Q: What does r2SCAN+U give for Ni3OF5 (space group No. 6)?
A: The volume is 11.0 Å^3/atom.

Q: What does r2SCAN give for La2HfPt4Si3 (space group No. 115)?
A: The volume is 19.3 Å^3/atom.

Task: estimate the r2SCAN result for Ca3Ir4Ge4 (space group No. 71).
Answer: volume 19.6 Å^3/atom

Q: What does r2SCAN+rVV10 give for CsLiTcI6 (space group No. 149)?
A: The volume is 43.9 Å^3/atom.

Q: What does r2SCAN+rVV10 give for Ba5AuP2O (space group Cmc21)?
A: The volume is 30.6 Å^3/atom.

Q: What does r2SCAN+rVV10 give for C5H7N2O3PZn (space group No. 14)?
A: The volume is 9.7 Å^3/atom.
Experiment gives C5H7N2O3PZn (P21/c) a volume of 10.29 Å³/atom (293 K, diffraction).

Task: estimate the r2SCAN+rVV10 result for NaBaHgAs (space group No. 216).
Answer: volume 28.6 Å^3/atom

Q: What does r2SCAN+U give for BiMnIrO6 (space group No. 102)?
A: The volume is 11.8 Å^3/atom.